DFT results

| crystal | symmetry | system | method | remark | cell volume per atom [Å³/atom] | observed |
|---|---|---|---|---|---|---|
| trigonal MoReS$_3$Se | No. 156 | - | PBE+D3(BJ) | - | 17.9 | - |
| tetragonal LiSc$_2$Ga$_2$ | No. 127 | (100) biaxial strain, ε = +2.4% | PBE | - | 19.9 | - |
| tetragonal InGaSe$_2$ | No. 140 | +2.4% uniaxial deformation along [100] | PET-OMAD-S (machine-learned potential) | - | 24.9 | - |
| orthorhombic Ge$_5$Si | No. 44 | (001) biaxial strain, ε = +0.5% | SevenNet-0 (machine-learned potential) | - | 23.1 | - |
| GeSe2 | Ibam | - | r2SCAN+rVV10 | - | 29.1 | - |
| hexagonal La$_5$In$_3$ | No. 193 | - | PET-OMAD-S (machine-learned potential) | doubtful: it relaxed to a cell whose proportions differ from the given one's by over 8% | 31.7 | - |
| half-Heusler IrMnSb | - | -1.2% uniaxial deformation along [001] | MACE-MPA-0 (machine-learned potential) | - | 19.0 | - |
| Na3In | I4/mmm | - | PBEsol | - | 28.6 | - |
| monoclinic W$_2$MoReTe$_8$ | No. 6 | -1.6% uniaxial deformation along [100] | PBE+D3(BJ) | - | 24.4 | - |
| orthorhombic V$_3$CB$_2$ | No. 38 | - | PBEsol | - | 9.5 | - |
| CsCl-type CsAu | - | - | PBE+SOC | - | 41.6 | volume 38.71 Å³/atom (diffraction) |
| cubic BaZrO$_3$ | - | +1.5% uniaxial deformation along [001] | PET-OMat-S (machine-learned potential) | - | 15.3 | unstrained BaZrO3 (Pm-3m): volume 14.73 Å³/atom (diffraction) |
| orthorhombic WO$_2$F$_2$ | No. 26 | (100) biaxial strain, ε = -1% | rev-vdW-DF2 | - | 19.2 | - |
| trigonal Ba$_2$ZrTiS$_6$ | No. 164 | (11$\bar{2}$0) biaxial strain, ε = -2.4% | rev-vdW-DF2 | - | 23.5 | - |
| trigonal CsTlCl$_2$ | No. 164 | - | PBE | - | 39.2 | - |
| ZrV3Si8 | Cm | - | SevenNet-l3i5 (machine-learned potential) | - | 13.9 | - |
| WTaS2Te2 | Pm | - | PBE+D3(BJ) | - | 22.2 | - |
| trigonal GeSi$_2$ | No. 156 | - | GFN1-xTB (tight binding) | - | 22.7 | - |
| trigonal SiGe | No. 156 | +1% uniaxial deformation along [0001] | r²SCAN | - | 21.6 | - |
| monoclinic AlNbO$_4$ | - | - | PBE | - | 12.0 | - |
| chalcopyrite CuAlS$_2$ | No. 122 | - | PET-OMat-S+D3(BJ) (machine-learned potential) | - | 18.0 | volume 18.57 Å³/atom (diffraction) |
| tetragonal HfZr$_3$O$_8$ | No. 115 | - | vdW-DF-cx | - | 11.2 | - |
| tetragonal LaFe$_2$P$_2$ | No. 139 | (001) biaxial strain, ε = +1.6% | PBE | - | 16.0 | - |
| orthorhombic BaPbTiSnO$_6$ | No. 44 | - | PBE | - | 15.1 | - |
| tetragonal ZrTiO$_4$ | No. 119 | +1.2% uniaxial deformation along [110] | PBEsol | - | 12.7 | - |
| monoclinic Cd$_4$SSe$_3$ | No. 8 | +1% uniaxial deformation along [010] | MACE-MPA-0 (machine-learned potential) | - | 29.3 | - |
| monoclinic Eu$_2$Cu$_9$Mn$_3$P$_7$ | No. 6 | - | PBE+U | - | 14.6 | - |
| hexagonal InTaSe$_4$ | No. 187 | at 1 GPa | optB88-vdW | - | 23.5 | - |
| Ga2AlAs3 | I-4m2 | - | LDA | - | 22.5 | - |
| hexagonal MgTe | No. 194 | at 8 GPa | LDA | - | 26.4 | MgTe (P63mc) at ambient pressure: volume 33.00 Å³/atom (diffraction) |
| cubic Pt$_2$ZnSn | No. 216 | - | rev-vdW-DF2 | - | 17.3 | - |
| trigonal SnSi$_5$C$_6$ | No. 156 | - | r2SCAN+D3(BJ)-ATM | - | 11.2 | - |